DFT results

trigonal ordered Cd0.5Zn0.5Se (space group P3m1, trigonal) by GW (G0W0 from PBE) → calculated band gap 1.6 eV [expt.: Cd0.5Zn0.5Se (alloy, F-43m): band gap = 2.1 eV (experimental value quoted from Adachi's 2009 compilation)]
monoclinic ordered Mg0.6Cd0.2Hg0.2S0.2Se0.8 (space group Pm, monoclinic), +2.4% biaxial strain in the (001) plane, other dimensions held by DFT-PBE → hole mass (harmonic mean over directions) 0.259 m_e
trigonal ZrSnS2Se2 (space group P3m1, trigonal) by r²SCAN+rVV10 → calculated band gap 0.8 eV
arsenolite (As2O3) (space group Fd-3m) by rev-vdW-DF2 → Poisson's ratio (Hill average) 0.193, longitudinal speed of sound in a polycrystal 2.684 km/s, transverse speed of sound in a polycrystal 1.655 km/s, elastic Debye temperature 214.3 K [expt.: As2O3 (amorphous): Poisson's ratio = 0.32; As2O3 (phase not stated): Debye temperature = 140 K (calorimetric)]
trigonal ordered Ge0.25Si0.75C (space group P3m1, trigonal), +1.5% uniaxial strain along [0001] by GLLB-SC → calculated band gap 3.2 eV
orthorhombic AlB3N4 (space group Pmm2, orthorhombic), at 1.5 GPa by MACE-MPA-0+D3(BJ) (machine-learned potential) → volume 10 Å³/atom
trigonal BeNiO2 (beryllium nickel oxide) (space group P3m1, trigonal) by AM05 → density of states within about 0.2 eV of the Fermi level 0.275 states/eV per atom, mean Fermi velocity 1.142 10⁵ m/s, spin polarisation near the Fermi level -68.87 %, largest spin moment on one atom 1.469 μB
rhombohedral BiMn2PO6 (space group R3m, rhombohedral) by DFT-PBE → formation energy -1.5 eV/atom
orthorhombic Fe2GaO4 (iron gallium oxide) (space group Imma, orthorhombic), -0.5% biaxial strain in the (100) plane by DFT-PBEsol → volume 10 Å³/atom
rhombohedral nickel monoxide (space group R-3m, rhombohedral), +2% uniaxial strain along [11-20] by PBEsol+U → largest spin moment on one atom 1.651 μB [expt.: unstrained NiO (rhombohedral, R-3m): ordered moment = 2 μB (for Ni, neutron diffraction)]
orthorhombic K2AuAs (potassium gold arsenide) (space group Cmcm, orthorhombic), -2% biaxial strain in the (001) plane by DFT-PBEsol (remark: doubtful) → static dielectric constant 13
SnZrGe2 (space group P-4m2) by r²SCAN+SOC (remark: doubtful) → density of states within about 0.2 eV of the Fermi level 0.132 states/eV per atom
orthorhombic GeSc2Se2Te2 (space group Imm2, orthorhombic), -2.4% uniaxial strain along [001] by DFT-PBE → lattice constant a 5.715 Å, lattice constant b 5.803 Å, lattice constant c 11.08 Å, density 5.203 g/cm³, mean distance to the nearest neighbour 2.703 Å, shortest distance from Se to its first shell of neighbours 2.595 Å
rhombohedral ordered In0.5Al0.5P0.5As0.5 (space group R3m, rhombohedral), +2% biaxial strain in the (0001) plane by GFN1-xTB (tight binding) → volume 24 Å³/atom
cubic LiAgO (lithium silver oxide) (space group F-43m, cubic) by DFT-r2SCAN → calculated band gap 0.0 eV
monoclinic ordered Mg0.5Cd0.5Cu2SiSe4 (space group Pm, monoclinic), -1% biaxial strain in the (001) plane by CHGNet 0.3.0 (machine-learned potential) → energy relative to the unstrained cell 0.638 meV/atom, mean in-plane stress, positive in tension -0.464 GPa
cubic elemental iron (space group Im-3m, cubic), spins alternating (001) planes by rSCAN → magnetic moment 0.0 μB/atom [expt.: Fe (Im-3m): saturation moment per atom = 2.22 μB (ground state)]
hexagonal copper scandium oxide (space group P-6m2, hexagonal), at 2.5 GPa by rigid-ion Morse (force field) → volume 11 Å³/atom [expt.: CuScO2 (P63/mmc) at ambient pressure: volume = 12.78 Å³/atom (11 K, diffraction)]
tetragonal Pb2TiTaO6 (lead titanium tantalum oxide) (space group P4/mmm, tetragonal), +1.6% uniaxial strain along [110], other dimensions held by DFT-PBEsol (remark: doubtful) → magnetic moment 0.0 μB/atom
trigonal HfSiC2 (space group P3m1, trigonal) by AM05 → hole mass (harmonic mean over directions) 1.069 m_e
MgZn2O3 (space group Cc) by DFT-PBEsol → calculated band gap 1.4 eV [expt.: MgZn2O3 (alloy, P63mc): band gap = 3.99 eV (film, optical transmission)]
ScInSb2S6, nanosheet by HSEsol → calculated band gap 1.5 eV
orthorhombic Cu3VSe2S2 (space group Cmm2, orthorhombic), +2.4% biaxial strain in the (010) plane by DFT-r2SCAN → electron effective mass 1.68 m_e
tetragonal ordered In0.75Ga0.25P (space group P-4m2, tetragonal), +1.6% biaxial strain in the (001) plane, other dimensions held by PBE+D3 → energy relative to the unstrained cell 5.067 meV/atom, mean in-plane stress, positive in tension 2.224 GPa
Cd8S4Se3Te (space group P3m1) by MACE-MPA-0 (machine-learned potential) → lowest optical phonon at the zone centre (negative if imaginary) 16.63 cm⁻¹
PtSeTe, nanosheet, +0.5% biaxial strain in its plane by DFT (LDA) → calculated band gap 0.0 eV
beta-tin(IV) nitride, +2% biaxial strain in the (0001) plane by PBEsol+D3 → energy relative to the unstrained cell 8.545 meV/atom, mean in-plane stress, positive in tension 3.944 GPa
monoclinic MgSnZn2O4 (magnesium tin zinc oxide) (space group Pm, monoclinic) by MACE-MPA-0 (machine-learned potential) → lowest optical phonon at the zone centre (negative if imaginary) 70.28 cm⁻¹
trigonal ordered ZnS0.5Se0.5 (space group P3m1, trigonal), +2% biaxial strain in the (11-20) plane by HSE06@PBE → calculated band gap 2.2 eV
antiperovskite Mn3GaC (space group Pm-3m) by PET-OMat-S (machine-learned potential) → longitudinal speed of sound in a polycrystal 5.966 km/s, transverse speed of sound in a polycrystal 3.322 km/s, elastic Debye temperature 495.3 K
tetragonal CaTiO3 (space group I4/mcm), +2.25% uniaxial strain along [100] by DFT-PBE → energy relative to the unstrained cell 3.932 meV/atom, uniaxial stress, positive in tension 4.935 GPa
rhombohedral AuBO2 (space group R-3m, rhombohedral) by revPBE → mean Fermi velocity 2.627 10⁵ m/s